First-principles data

According to DFT (PBEsol), fcc iridium has a maximum zone-centre vibrational frequency of the computational cell of 192.5 cm^-1, a Poisson's ratio (Voigt–Reuss–Hill average) of 0.243, a polycrystalline longitudinal elastic wave velocity vl of 5.618 km s⁻¹, a S-wave velocity of the polycrystalline material of 3.275 km s⁻¹ and a Debye temperature derived from elastic moduli of 447.9 K. Measurements on Ir (Fm-3m) find a Poisson's ratio of 0.26, a longitudinal speed of sound of 5.416 km/s (cubic, 0 K), a transverse speed of sound of 3.145 km/s (298 K, quasi-isotropic) and a Debye temperature of 410 K (fcc).

At the DFT (PBEsol) level, trigonal ZnSiN₂ (zinc silicon nitride) (#156) (under biaxial strain of -1% in the (10-10) plane) shows a directionally averaged hole effective mass (harmonic mean) of 0.647 m0, a GH of 94.33 GPa, a VRH-averaged elastic modulus E of 244.4 GPa, an energy difference ΔE with respect to the unstrained lattice of 2.880 meV atom⁻¹ and an average in-plane stress (tensile positive) of -3.941 GPa.

According to HSE06@PBE, hexagonal cadmium monosulfide has a theoretical band gap Eg of 2.11 eV. Measurements on CdS (P63mc) find a band gap of 2.4 eV (greenockite).

At the DFT (PBEsol) level, tetragonal magnesium cadmium selenide (MgCd₂Se₃) (#119) shows a V/N of 27.5 Å³ per atom.

According to PET-OMat-S (machine-learned potential), strontiofluorite (strontium difluoride) (under biaxial strain of -0.8% in the (001) plane) has a V/N of 16.6 Å³ per atom. In the lab, unstrained SrF2 (Fm-3m) shows a volume of 15.54 Å³/atom (diffraction).

At the PET-OMAD-S (machine-learned potential) level, trigonal calcium cadmium phosphide (CaCd₂P₂) (#164) shows a GH of 34.78 GPa, a VRH-averaged elastic modulus E of 87.78 GPa, a single-crystal elastic constant C11 of 123.1 GPa, a single-crystal elastic constant C12 of 45.75 GPa, a single-crystal elastic constant C13 of 34.06 GPa and a single-crystal elastic constant C33 of 89.08 GPa.

At the PET-MAD-S 1.6 (machine-learned potential) level, hcp scandium (#194) shows a V/N of 25.2 Å³ per atom. Experimentally, it has a volume of 25.00 Å³/atom (diffraction).

According to PET-OMat-S (machine-learned potential), trigonal Al₃P₂N (#156) has a GH of 45.10 GPa, a VRH-averaged elastic modulus E of 116.8 GPa, a single-crystal elastic constant C11 of 147.7 GPa, a single-crystal elastic constant C12 of 60.04 GPa, a single-crystal elastic constant C13 of 59.61 GPa and a single-crystal elastic constant C33 of 213.1 GPa.

At the GFN1-xTB (tight binding) level, trigonal indium gallium nitride (In₂GaN₃) (#164) shows a V/N of 13.1 Å³ per atom.

According to r2SCAN meta-GGA, D022 hafnium trialuminide has a V/N of 17.0 Å³ per atom.

At the DFT (PBEsol) level, sphalerite-type cadmium(II) selenide shows a bulk modulus of 51 GPa. As measured, CdSe (P63mc) has a bulk modulus of 53 GPa.

According to DFT (PBEsol), trigonal intermetallic PdPtSn₂ (#164) has a single-crystal elastic constant C13 of 95.55 GPa, a single-crystal elastic constant C33 of 240.4 GPa, a single-crystal elastic constant C44 of 64.10 GPa, a free-carrier plasma energy averaged over all directions of 7.154 eV, a bare in-plane plasma frequency ωp,ab of 7.932 eV and a ħω_p,c of 5.261 eV.

According to DFT (PBEsol), tetragonal hafnium aluminum niobium nitride (Hf₂AlNbN₄) (#119) has an electrical resistivity at 300 K of 25.8 μΩ·cm.

At the DFT-LDA level, CuAu-type InGaP₂ (under biaxial strain of -2% in the (001) plane) shows a theoretical band gap Eg of 1.04 eV. In experiments on unstrained Ga0.5In0.5P (alloy, F-43m), the band gap is 1.98 eV.

According to PET-OMAD-S+D3(BJ) (machine-learned potential), half-Heusler ScNiSb (F-43m) (+1.5% biaxial strain in the (001) plane) has a V/N of 18.0 Å³ per atom.

At the DFT (PBEsol) level, YSi2 (P6/mmm) shows a V/N of 18.6 Å³ per atom. As measured, it has a volume of 17.53 Å³/atom (diffraction).

At the DFT (PBEsol) level, MoSi2-type TaNi₂ (under uniaxial strain of -1% in the [110] direction) shows a N(E) within ~0.2 eV of EF of 0.441 states/eV per atom, a mean Fermi speed of 4.181 10⁵ m/s, a free-carrier plasma energy averaged over all directions of 4.279 eV, a ρ0λ averaged over transport directions of 12.72 10⁻¹⁶ Ω m², an energy difference ΔE with respect to the unstrained lattice of 1.487 meV atom⁻¹ and a uniaxial stress σ (positive in tension) of -3.674 GPa.

At the HSE06@PBE level, tetragonal calcium beryllium nitride (CaBe₂N₂) (#140) shows a theoretical smallest direct gap of 4.004 eV.

According to DFT (PBEsol), tetragonal BaAgSF (#129) has a formation energy per atom of -2.08 eV/atom.

At the EAM (force field) level, cubic intermetallic TiWMoAl (#216) shows a GH of 55.73 GPa, a VRH-averaged elastic modulus E of 149.9 GPa, a single-crystal elastic constant C11 of 207.5 GPa, a single-crystal elastic constant C12 of 137.2 GPa, a single-crystal elastic constant C44 of 75.94 GPa and a Poisson's ratio (Voigt–Reuss–Hill average) of 0.344.

At the DFT (PBE) level, hexagonal NbSi₂ (niobium disilicide) (#181) (same cell size and shape as CrSi₂) shows a N(E) within ~0.2 eV of EF of 0.378 states/eV per atom.

At the DFT (PBEsol) level, Ni3RhAl4 (Im-3m) shows a theoretical band gap Eg of 0.00 eV.

At the PET-OMAD-S (machine-learned potential) level, tetragonal Sc₂BGe₂ (#139) (remark: without LO-TO splitting) shows an ω_max(Γ) of 820 cm^-1.

According to DFT (PBE), cubic ZnSe (zinc monoselenide) (#216) (same cell size and shape as ZnS) has a theoretical smallest direct gap of 1.800 eV. Experimentally, unstrained ZnSe (P63mc) has a band gap of 2.87 eV (single crystal, 15 K, optical transmission).